DFT results

Al1 C2 Ti3 in P63/mmc, No. 194 | RPBE | bulk modulus: 151 GPa; vs experimental value: bulk modulus 156 GPa (MAX phase)
delta-AlO(OH) in Pmn21, No. 31 | PBE0 | bulk modulus: 169 GPa; vs experimental value: bulk modulus 152 GPa (powder, static compression)
beta-K2SO4 | r²SCAN | bulk modulus: 34 GPa
half-Heusler ZrCoSb | PBE+U | bulk modulus: 137 GPa; vs experimental value: bulk modulus 135 GPa
alpha-AgGaO2 | r2SCAN0 | bulk modulus: 171 GPa; vs experimental value: bulk modulus 169 GPa (3-layer polytype, powder, synchrotron XRD to 9.7 GPa)
CuSiO3·H2O in R-3 | B3LYP | bulk modulus: 96 GPa
F2 Pb1 in Fm-3m, No. 225 | rev-vdW-DF2 | bulk modulus: 72 GPa; vs experimental value: bulk modulus 60.17 GPa (fluorite, 298 K, adiabatic, from single-crystal elastic constants, resonance)
ZnSO4·7H2O in P212121, No. 19 | HSE06+D3 | bulk modulus: 29 GPa